Calculated properties

## orthorhombic AuURbSe3 (Cmcm, orthorhombic), (1 1 0) surface plane, 4.0 Å thick layer
DFT (LDA) results
net spin moment: 0.33 Bohr magnetons per atom

## L12 GaFe3
DFT-PBEsol results
net spin moment: 1.71 Bohr magnetons per atom

## CoPd2 (C2/m), (100) surface, 9.7 Å film
DFT-PBEsol results
net spin moment: 0.88 Bohr magnetons per atom

## triclinic Mn2RhVSe8 (P-1, triclinic)
rev-vdW-DF2 results
net spin moment: 0.53 Bohr magnetons per atom

## clinopyroxene FeNaGe2O6
HISS results
remark: not the ground state
net spin moment: 0.50 Bohr magnetons per atom

## monoclinic RhZnLa2O6 (P21/c, monoclinic)
SOGGA results
net spin moment: 0.10 Bohr magnetons per atom

## Fe4CoAl2 (R-3m)
HISS results
net spin moment: 1.77 Bohr magnetons per atom

## hexagonal CoFeSi (P-62m, hexagonal)
DFT-PBEsol results
net spin moment: 0.90 Bohr magnetons per atom

## tetragonal Ga2Co2Sr (I4/mmm, tetragonal), (1 0 0) surface plane, 8.3 Å thick layer
mBEEF results
net spin moment: 0.49 Bohr magnetons per atom

## tetragonal PdPtCoV (I-4m2, tetragonal)
DFT-PBEsol results
remark: doubtful
net spin moment: 0.14 Bohr magnetons per atom

## hexagonal CrZrGe (P-62m, hexagonal)
MS-PBEl results
net spin moment: 0.58 Bohr magnetons per atom

## monoclinic VZr2Hf2N5 (C2/m, monoclinic), (1 0 0) surface plane, 13.7 Å thick layer
DFT-r2SCAN results
net spin moment: 0.15 Bohr magnetons per atom

## Ni3Cu (C2/m)
DFT-PBEsol results
net spin moment: 0.38 Bohr magnetons per atom

## tetragonal Pd3Mn2 (I4/mmm, tetragonal), (0 0 1) surface plane, 15.5 Å thick layer
DFT-HSE06 results
remark: not the ground state
net spin moment: 1.93 Bohr magnetons per atom

## tetragonal Co2CsP2 (I4/mmm, tetragonal), (1 0 0) surface plane, 12.7 Å thick layer
DFT-r2SCAN results
net spin moment: 0.12 Bohr magnetons per atom

## tetragonal U2N2Te (I4/mmm, tetragonal)
r2SCAN+SOC results
net spin moment: 0.75 Bohr magnetons per atom

## Mg2Eu (P63/mmc), (10-10) surface, 5.4 Å film
DFT-r2SCAN results
net spin moment: 2.65 Bohr magnetons per atom

## tetragonal Al2NiCoMn4 (P-4m2, tetragonal)
DFT-HSE06 results
remark: doubtful
net spin moment: 0.38 Bohr magnetons per atom

## monoclinic Ni3Fe2 (C2/m, monoclinic)
PBEsol+SOC results
net spin moment: 1.44 Bohr magnetons per atom
measured: Fe0.4Ni0.6 (alloy, Fm-3m): saturation moment per atom = 1.5 μB (magnetisation)

## cubic RhIrFeSc (F-43m, cubic), (1 1 0) surface plane, 4.4 Å thick layer
BLYP results
net spin moment: 0.85 Bohr magnetons per atom

## Ni4Pt5, (001) surface slab, approx. thickness: 8 Å, orientation: {210} (parent cubic basis), substitution: Au for outermost Ni
DFT-HSE06 results
net spin moment: 0.41 Bohr magnetons per atom

## Ti2Rh3Cu, (10-10) film, about 7 Å thick ({211} on the underlying cubic axes), with Mn for the outermost Cu
DFT-HSE06 results
net spin moment: 0.32 Bohr magnetons per atom

## orthorhombic Co3Mn2Ta (Cmmm, orthorhombic), (0 1 0) surface plane, 18.5 Å thick layer
DFT-r2SCAN results
net spin moment: 1.70 Bohr magnetons per atom

## tetragonal CoGdSi3 (I4mm, tetragonal)
DFT-HSE06 results
net spin moment: 1.39 Bohr magnetons per atom

## orthorhombic FeMnGe (Pmmn, orthorhombic), (0 1 0) surface plane, 9.4 Å thick layer
mBEEF results
net spin moment: 2.03 Bohr magnetons per atom

## CuFeSb (P4/nmm), (100) surface, 9.6 Å film
DFT-r2SCAN results
net spin moment: 0.94 Bohr magnetons per atom

## VS (P-6m2), (11-20) surface, 9.3 Å film
DFT-PBEsol results
net spin moment: 0.30 Bohr magnetons per atom

## orthorhombic CoPtFe5Mn (Amm2, orthorhombic)
BEEF-vdW results
net spin moment: 2.33 Bohr magnetons per atom

## hexagonal SnAlMn4C2 (P-6m2, hexagonal), (11-20) surface plane, 7.3 Å thick layer
DFT-r2SCAN results
remark: not the ground state
net spin moment: 1.40 Bohr magnetons per atom

## orthorhombic Fe3V (Fmmm, orthorhombic)
DFT-PBEsol results
remark: doubtful
net spin moment: 1.30 Bohr magnetons per atom

## trigonal Cu4NiPtCo2 (P3m1, trigonal)
DFT-PBEsol results
net spin moment: 0.43 Bohr magnetons per atom

## orthorhombic NiCo (Pnma, orthorhombic)
rev-vdW-DF2 results
net spin moment: 1.16 Bohr magnetons per atom
measured: Co0.5Ni0.5 (alloy, Fm-3m): saturation moment per atom = 1.14 μB